DFT results

intermetallic LaRh (P6_3/mmc); DFT (r2SCAN); elastic stiffness constant C11 120 GPa; elastic stiffness constant C12 71.5 GPa; elastic stiffness constant C13 64.5 GPa; elastic stiffness constant C33 122 GPa; elastic stiffness constant C44 25.5 GPa
intermetallic Ca2ScHfBi4 (P2/m); r2SCAN+rVV10; formation energy -0.76 eV/atom
Na2SeS3 (P21/c); DFT (r2SCAN); distance to the convex hull 0.0 meV per atom; cohesive energy 2.97 eV/atom; mass per unit volume 2.54 g cm⁻³
SrSO4 (strontium sulfate) (I4_1/a); DFT (r2SCAN); volume 12.8 Å³ per atom [experiment: SrSO4 (Pnma): volume 12.79 Å³/atom (diffraction)]
CsNaMgTe2 (C2/m); r2SCAN+rVV10; formation energy -1.18 eV/atom
C7H19IN2 (P2_1); r2SCAN+rVV10; 2p-projected electron count per C site in the occupied bands 3.1; mean energy of the filled carbon 2p states measured from the valence band edge -4.78 eV; 1s-projected electron count per H site in the occupied bands 0.7; mean energy of the filled hydrogen 1s states measured from the valence band edge -5.43 eV; 2p-projected electron count per N site in the occupied bands 4.0; mean energy of the filled nitrogen 2p states measured from the valence band edge -6.01 eV
Sc2PdZn (Fm-3m); DFT (r2SCAN); dNN(Sc–Pd) 2.87 angstrom; dNN(Sc–Zn) 2.87 angstrom
intermetallic Nb3V8In (P3m1); DFT (r2SCAN); ε2^inter(0.5 eV) 116; ε2^inter(0.75 eV) 70; ε2^inter(1 eV) 54; ε2^inter(1.25 eV) 43; ε2^inter(1.5 eV) 35; ε2^inter(2 eV) 28
nadorite (PbSbO2Cl); r2SCAN shifted to the HSE06 gap; index of refraction for a-polarized light (589 nm) 2.36; refractive index nb at 589 nm 2.31; index of refraction along c at a wavelength of 589 nm 2.39 [experiment: refractive index 2.35 (nadorite, single crystal, at 671 nm, lithium light)]
RbCuTeBr6 (C2); r2SCAN+rVV10; volume 34.4 Å³ per atom
NiSbAs (Pmn2_1); hybrid DFT (HSE06); calculated Eg^SOC 0.00 eV
intermetallic NbNiRuGa (I-4m2); DFT (r2SCAN); 4s-projected electron count per Ga site in the occupied bands 1.1; band center ε_4s − EF of occupied Ga states -7.72 eV; 4p-projected electron count per Ga site in the occupied bands 2.4; band center ε_4p − EF of occupied Ga states -3.76 eV